DFT results

1. Ni31Si12 (P321): HSEsol cell parameter a 6.518 angstrom, lattice constant c 12.086 angstrom [experimental value: a = 6.671, c = 12.288 Å (hexagonal, X-ray diffraction)]
2. rock-salt YbS (Fm-3m): BLYP cell parameter a 5.713 angstrom [experimental value: a = 5.691 Å]
3. SrHfO3 (Pnma): r2SCAN+D3 cell parameter a 5.782 angstrom, b lattice parameter 8.143 angstrom, lattice constant c 5.754 angstrom [experimental value: a = 4.069 Å (perovskite, on the paper's own axes)]
4. CoPdO2 delafossite: HSE06 cell parameter a 2.829 angstrom, lattice constant c 17.608 angstrom [experimental value: a = 2.831, c = 17.746 Å (delafossite 3R, hexagonal setting, powder X-ray diffraction)]